Calculated properties

Formula & Symmetry & Case & observed & Theory & Volume [Å³ per atom] \\
\hline
trigonal WSSe & P$\bar{3}$m1, trigonal & (0001) plane strained biaxially by +1.5% & - & PBE+D3(BJ) & 19.1 \\
PdAg & P-6m2 & - & - & r2SCAN & 16.0 \\
orthorhombic NbTaAl$_6$ & Cmmm, orthorhombic & - & - & PBEsol & 15.6 \\
orthorhombic FeCoPtNi & Pmmm, orthorhombic & (010) plane strained biaxially by +2.4% & - & EAM (force field) & 11.8 \\
tetragonal SnMgS$_2$ & P4mm, tetragonal & at 3 gigapascals & - & PBE+D3(BJ) & 21.1 \\
tetragonal ZnHgTe$_2$ & P4/mmm, tetragonal & - & - & PBEsol & 25.1 \\
orthorhombic K$_2$MnO$_3$ & Cmcm, orthorhombic & - & - & PBE+U & 16.0 \\
NiO & P4/nmm & - & NiO (Fm-3m): volume 9.12 Å³/atom (diffraction) & LDA & 9.7 \\